1. MgZn₄O₅ (No. 8): LDA (remark: doubtful: it includes the strain energy of another functional's geometry) formation energy from the elements -1.94 eV per atom
2. Li₂TaNbO₆ (No. 148): PW91 (remark: doubtful: it includes the strain energy of another functional's geometry) formation energy from the elements -2.73 eV per atom
3. CuGaSTe (I212121), -1.6% biaxial strain in the (010) plane: PBE+D3(BJ) strain energy 2.069 meV/atom, ⟨σ∥⟩ (tension positive) -1.227 GPa
4. MgGa₂SiO₆ (No. 187), at 3 GPa: PET-MAD-S 1.6 (machine-learned potential) mean atomic volume 9.9 Å^3/atom
5. Y3Cu2 (P63/m), +1% biaxial strain in the (11-20) plane: PBEsol near-Fermi-level density of states (DOS, window half-width ≈ 0.2 eV) 1.146 states/eV per atom, strain energy 0.647 meV/atom, ⟨σ∥⟩ (tension positive) 0.592 GPa
6. HfZrO₄ (No. 11): PBE shortest bond length from Zr to its first coordination sphere 2.076 Å, longest Zr bond length in the first coordination shell 2.081 Å
7. TaVS5 (Pm): PBEsol mass per unit volume 4.652 g cm⁻³, mean nearest-neighbour distance 2.282 Å, lattice parameter along the a axis 4.591 Å, lattice parameter b 4.154 Å, c lattice constant 7.343 Å, lattice parameter β (conventional cell) 91.52 °
8. HfTi₅Si₆ (No. 47): r²SCAN longest Ti bond length in the first coordination shell 2.908 Å
9. GaB₅P₃As₃ (No. 156): AM05 calculated band-gap energy 0.00 eV
10. Cu₂NiSn (No. 38), -2.4% uniaxial strain along [010]: PBEsol mean atomic volume 13.2 Å^3/atom; vs measured: unstrained Cu2NiSn (Fm-3m): volume = 13.26 Å³/atom (diffraction)
11. Mn2FePtZn4 (Pmmm), +1% uniaxial strain along [100]: PBEsol near-Fermi-level density of states (DOS, window half-width ≈ 0.2 eV) 0.632 states/eV per atom, spin polarisation near the Fermi level -52.56 %, largest on-site spin moment 3.203 Bohr magnetons, strain energy 0.469 meV/atom, axial stress under uniaxial loading (tensile positive) 1.007 GPa
12. In8P7As (R3), -3.6% uniaxial strain along [0001]: PBE0@PBE (remark: doubtful: the step to a band edge, which was taken from another method's bands, may not hold here) calculated minimum direct energy gap 0.460 eV
13. ScSbSTe₂, isolated sheet: LDA mean nearest-neighbour distance 2.757 Å, height difference Δz between the highest and lowest atoms 6.763 Å, lattice parameter along the a axis 3.995 Å, mean Sc-site bond distance (CN = 6) 2.867 Å
14. Al₃As₂Sb (No. 156): PET-MAD-S 1.6 (machine-learned potential) compression modulus 61 GPa
15. AlIn (No. 123): PBE+D3(BJ) near-Fermi-level density of states (DOS, window half-width ≈ 0.4 eV) 0.437 states/eV per atom
16. SrCaZrTiO₆ (No. 112), -1% uniaxial strain along [001]: HSE06 calculated band-gap energy 4.45 eV